ZnZrF6 (Fm-3m), neutral F interstitial, 32-atom cell | r2SCAN | calculated widest gap near the Fermi level 5.874 eV | calculated gap between filled and empty levels 0.951 eV
ordered Mg$_{0.5}$Zn$_{0.5}$O (R$\bar{3}$m), neutral zinc vacancy defect, -1.6% biaxial strain in the (0001) plane (cubic {111}), 28-atom supercell | PBE (remark: doubtful: the moment doesn't fit the electron count, so bands are partly filled on this k-mesh) | calculated widest gap near the Fermi level 2.870 eV | calculated gap between filled and empty levels 0.000 eV [experiment: Mg0.5Zn0.5O (alloy): band gap = 4.5 eV (film)]
Sc$_2$H$_3$P$_3$O$_9$ (P6$_3$/m), neutral scandium vacancy defect, cell size N$_{atoms}$ = 34 | PBE | calculated widest gap near the Fermi level 4.221 eV | calculated gap between filled and empty levels 0.255 eV
CdZn3Se3Te (Cm), Sb substituting for Zn (site 1 of 3), 8.33% Sb | PBE | calculated widest gap near the Fermi level 0.519 eV | calculated gap between filled and empty levels 0.000 eV
Ba$_3$Hf$_2$SnO$_9$ (P4/mmm), rubidium substituting for barium (site 2 of 2), 1/6 substitution | r2SCAN (remark: doubtful: the moment doesn't fit the electron count, so bands are partly filled on this k-mesh) | calculated widest gap near the Fermi level 3.457 eV | calculated gap between filled and empty levels 0.000 eV
ordered Ga$_{0.6}$Al$_{0.4}$N (Cm), neutral nitrogen vacancy defect (site 3 of 5), cell size N$_{atoms}$ = 30 | PBEsol (remark: doubtful: the moment doesn't fit the electron count, so bands are partly filled on this k-mesh) | calculated widest gap near the Fermi level 2.381 eV | calculated gap between filled and empty levels 0.000 eV [experiment: Ga0.6Al0.4N (alloy, wurtzite, P63mc): band gap = 4.22 eV (film, 295 K, optical transmission)]
GaSc$_2$N$_3$ (P3m1), neutral gallium-on-scandium antisite (site 2 of 4), cell size N$_{atoms}$ = 36 | PBE | calculated widest gap near the Fermi level 2.033 eV | calculated gap between filled and empty levels 2.033 eV
ordered Mg$_{0.5}$Cd$_{0.5}$S$_{0.5}$Se$_{0.5}$ (Pmm2), bromine substituting for selenium, 1/8 substitution | PBEsol | calculated widest gap near the Fermi level 1.472 eV | calculated gap between filled and empty levels 0.000 eV
Al5GaN6 (P3m1), C substituting for N (site 6 of 6), 1 in 24 | HSE03 | calculated widest gap near the Fermi level 3.581 eV | calculated gap between filled and empty levels 0.000 eV | largest spin moment on one atom 0.349 μB
GeSi$_5$ (P2/m), nitrogen substituting for germanium, 1/4 substitution | r2SCAN | calculated widest gap near the Fermi level 0.247 eV | calculated gap between filled and empty levels 0.000 eV
Al$_6$PAs$_3$Sb$_2$ (Cm), neutral arsenic vacancy defect (site 3 of 3), cell size N$_{atoms}$ = 36 | PBE | calculated widest gap near the Fermi level 0.220 eV | calculated gap between filled and empty levels 0.000 eV
ordered Sc$_{0.5}$In$_{0.5}$N (P2/m) | HSE03 | calculated widest gap near the Fermi level 2.517 eV | calculated gap between filled and empty levels 2.517 eV